Simulation summary

Co2Cu2TeO6 [C2/m, #12]
functional: SOGGA
density of states within about 0.4 eV of the Fermi level: 0.575 states/eV per atom
spin polarisation near the Fermi level: -50.00 %
largest spin moment on one atom: 2.444 μB

SrHOI [C2/m, #12]
functional: SevenNet-l3i5 (machine-learned potential)
lowest optical phonon at the zone centre (negative if imaginary): 38.02 cm⁻¹

Fe4PdCo2 [I4mm, #107], (110) plane strained biaxially by -1.6%
functional: EAM (force field)
energy relative to the unstrained cell: 6.765 meV/atom
mean in-plane stress, positive in tension: -5.939 GPa

Bi4GaSe7 [P-3m1, #164]
functional: r²SCAN+rVV10
volume: 27.6 Å³/atom

HfZrTa2N4 [R3m], on the lattice of HfZrV2N4
functional: r2SCAN
density of states within about 0.2 eV of the Fermi level: 0.327 states/eV per atom

GaZnAgS3 [Cm, #8], (001) plane strained biaxially by +2%
functional: HSE06
remark: doubtful
hole mass (harmonic mean over directions): 1.194 m_e

CdI2-type VTe2, (0001) plane strained biaxially by -3%
functional: rev-vdW-DF2
volume: 24.5 Å³/atom
lab value: unstrained VTe2 (C2/m): volume 24.47 Å³/atom (diffraction)

AgPt4Y [F-43m, #216]
functional: LDA (VWN)
density of states within about 0.2 eV of the Fermi level: 0.676 states/eV per atom

SnS [P4/nmm]
functional: rev-vdW-DF2
volume: 25.1 Å³/atom
lab value: SnS (Pnma): volume 24.54 Å³/atom (diffraction)

AlIn2PAs2 [Pm, #6], with the lattice vectors of In2GaPAs2
functional: HSE06
calculated band gap: 1.23 eV

Cu7Sb [Fm-3m, #225]
functional: r²SCAN-L
density of states within about 0.2 eV of the Fermi level: 0.344 states/eV per atom

CoMn2S2O4 [Cm, #8], uniaxial strain ∥ [010]: +1.6%
functional: rVV10
volume: 13.1 Å³/atom

Ga2In6N [Fm-3m, #225]
functional: revTPSS
remark: doubtful: it includes the strain energy of another functional's geometry
formation energy: 0.23 eV/atom

SnMg2SiN4 [Aem2, #39]
functional: HSE06
calculated band gap: 2.80 eV

In2Al3N3P2 [R3m], +3% uniaxial strain along [0001]
functional: r2SCAN
mean transverse strain: -0.736 %

ZnCd3STeSe2 [Amm2, #38]
functional: HSE06
calculated smallest direct gap: 0.909 eV

MnCd3S3Se [Amm2, #38], (001) plane strained biaxially by +1%
functional: PBEsol
lattice constant a: 4.161 Å
lattice constant b: 8.305 Å
lattice constant c: 11.43 Å
density: 4.769 g/cm³
mean distance to the nearest neighbour: 2.485 Å
shortest distance from S to its first shell of neighbours: 2.410 Å

Al2CuAgS4 [I-42m, #121]
functional: DD-r²SCANH
calculated band gap: 2.95 eV

BaSr2Ti3O9 [P-3m1], +2.4% biaxial strain in the (0001) plane
functional: SevenNet-l3i5 (machine-learned potential)
volume: 13.0 Å³/atom

Li2TlNbO4 [I-42m]
functional: DD-r²SCANH
calculated smallest direct gap: 5.264 eV

La4Ge2SSe [Cmmm, #65]
functional: PBEsol
elastic Debye temperature: 271.9 K

Ag2CdMgCs2S4 [C222, #21]
functional: AM05
electron effective mass: 0.38 m_e

NbHfC2 [P4/mmm, #123]
functional: MACE-MPA-0 (machine-learned potential)
lowest optical phonon at the zone centre (negative if imaginary): 158.2 cm⁻¹

Fe2Sn [P-3m1]
functional: PET-OMat-S (machine-learned potential)
volume: 15.0 Å³/atom
lab value: Fe2Sn (P63/mmc): volume 13.45 Å³/atom (diffraction)

Ni7CoSi2 [I4/mmm, #139]
functional: r2SCAN
remark: not the ground state
volume: 11.5 Å³/atom

Sn5SeTe4 [R-3m]
functional: PBEsol
density: 6.534 g/cm³
mean distance to the nearest neighbour: 3.095 Å
lattice constant a: 4.402 Å
lattice constant c: 53.73 Å
mean distance from the Se site to its 6 nearest neighbours: 2.999 Å

SnCaO3 [P4/mbm, #127]
functional: MACE-MPA-0 (machine-learned potential)
volume: 13.0 Å³/atom
lab value: SnCaO3 (Pm-3m): volume 10.97 Å³/atom (diffraction)

VS3 [P-1, #2]
functional: r²SCAN+D3(BJ)
formation energy: -0.87 eV/atom

ordered GeSe0.5Te0.5, 2D sheet, biaxial strain ε∥ = -1.5%
functional: PET-OMAD-S (machine-learned potential)
lowest optical phonon at the zone centre (negative if imaginary): 63.00 cm⁻¹

C10H10Br2CdN6O2 [P-1, #2]
functional: evGW0@PBEsol
calculated smallest direct gap: 4.990 eV

y-Y2Si2O7, (001) plane strained biaxially by -2%
functional: r2SCAN
electron effective mass: 0.50 m_e

SnAg3 [P6_3/mmc, #194]
functional: MACE-MPA-0 (machine-learned potential)
formation energy: -0.02 eV/atom
lab value: SnAg3 (Pmmn): formation enthalpy -16.8 kJ/mol (298 K)